When MoSi2-type AlCr2 (+2% uniaxial deformation along [110]) is calculated with PBEsol, the average volume per atom is 12 A^3/atom.
We ran LDA on WMoS3Se (P3m1) and found that its direction-averaged hole mass m_h (harmonic mean) is 0.739 m₀.
When SiPdGe (P31m) is calculated with PET-OMAD-S (machine-learned potential), the average volume per atom is 16 A^3/atom.
When trivanadium tetrasulfide (V3S4) (C2/m) is calculated with PBEsol, the magnetic moment is 0.3 μB/atom.
We ran r²SCAN+rVV10 on Cr3Hf3C4 (P3m1) and found that its magnetic moment is 0.7 μB/atom.
We ran HSE06@PBE on a 2D sheet of MoW3S8 (uniaxial strain ε_yy = +1%, y in-plane and ⊥ shortest lattice vector) and found that its calculated E_g (direct) is 2.342 eV.
We ran PBEsol on Zn3MgO4 (Amm2) and found that its average volume per atom is 12 A^3/atom.
We ran PBEsol on a sheet of TiSnS4 (+2.4% biaxial strain in its plane) and found that its strain energy per atom is 9.526 meV per atom and its mean in-plane stress (σ_xx + σ_yy)/2 (negative in compression) is 1.891 N/m.
Measurements on unstrained SnO2 (P42/mnm) find a band gap of 3.6 eV (300 K, optical). When rutile stannic oxide (P4_2/mnm) (+0.8% isotropic strain within the (001) plane) is calculated with HSE06@PBE, the calculated E_g (direct) is 2.640 eV.
We ran r2SCAN on GeSiN2O (P2_1) and found that its conduction-band effective mass is 0.42 m₀.
We ran PBE on AlCuAgNi (F-43m) and found that its mean density of states in a window of roughly ±0.2 eV centred on E_F is 0.417 states/eV per atom and its average electron speed at the Fermi level is 8.259 10⁵ m/s.
When NaAuTe4 (P2/c) (at a pressure of 8 GPa) is calculated with r2SCAN, the calculated bandgap is 0.2 eV.